Computed values

Compound; Symmetry; System; Functional; Remark; Result; experiment
PbMn2YSi; I4mm; -; MACE-MPA-0 (machine-learned potential); not the ground state; formation energy per atom -0.2 eV atom⁻¹; -
Cr2La2C3; C2/m; -; LDA; -; N(E) within ~0.2 eV of EF 0.682 states/eV per atom; -
HfAg2TeO6; Fm-3m; -; LDA; doubtful: it includes the strain energy of another functional's geometry; formation energy per atom -1.7 eV atom⁻¹; -
C22H12S2; P21; at 2 GPa; r2SCAN+D3(BJ); -; "a-axis lattice constant 5.968 angstrom; cell length b 6.990 angstrom; c-axis length 15.83 angstrom; theoretical density 1.714 g/cm^3; nearest-neighbor distance averaged over all atoms 1.203 angstrom; minimum first-shell distance around C 1.080 angstrom"; C22H12S2 (P21): a = 6.187, b = 7.662, c = 16.21 Å (single crystal, 293 K, single-crystal X-ray diffraction, on the paper's own axes)
RhNiTi4; P4/mmm; -; r2SCAN; -; volume 15 Å³ per atom; -
Al2Cu4Ru; I4mm; -; BEEF-vdW; -; formation energy per atom 0.1 eV atom⁻¹; -
D019 Co3Mo; P63/mmc; -; TPSS; -; "N(E) within ~0.2 eV of EF 0.732 states/eV per atom; spin polarisation near the Fermi level -4.86 %; maximum site-projected spin moment 0.430 Bohr magnetons"; -
Bi3Sc4Se; Cmmm; ordered variant in P2/m; SevenNet-0 (machine-learned potential); -; total-energy difference E − E(ordered Cmmm) -0.001 meV per atom; -
CoFeV10; I4/mmm; -; PBEsol; -; calculated bandgap energy 0.0 eV; -
In4CoPd; P4/mmm; -; LAK; -; N(E) within ~0.2 eV of EF 0.551 states/eV per atom; -
Sr9Te2SeC9; P-62m; -; rSCAN; -; average electron effective mass 1.24 m_0; -
YAu3B2; P6/mmm; -; HSE06; -; volume 15 Å³ per atom; -